Calculated properties

When HfGeSi$_2$O$_8$ in C222 is calculated with SevenNet-l3i5 (machine-learned potential), the highest zone-centre vibration of the computed cell is 893.5 cm⁻¹.
We ran PET-OMat-S (machine-learned potential) on the (110) surface plane of fcc Cu (7.6 Å slab) and found that its surface energy is 1.70 J/m2. When Cu (Fm-3m) is measured, the mean surface energy is 1.78 J/m².
When tetragonal HfO$_2$ is calculated with PBE0@PBE, the computed smallest direct gap is 7.332 eV. When HfO2 (monoclinic, P21/c) is measured, the smallest direct gap is 5.61 eV (powder, 300 K, diffuse reflectance).
We ran GGA-PBEsol on the (100) surface plane of NiCoSi$_4$ in Pmmn (7.5 Å slab) and found that its work function is 5.06 eV.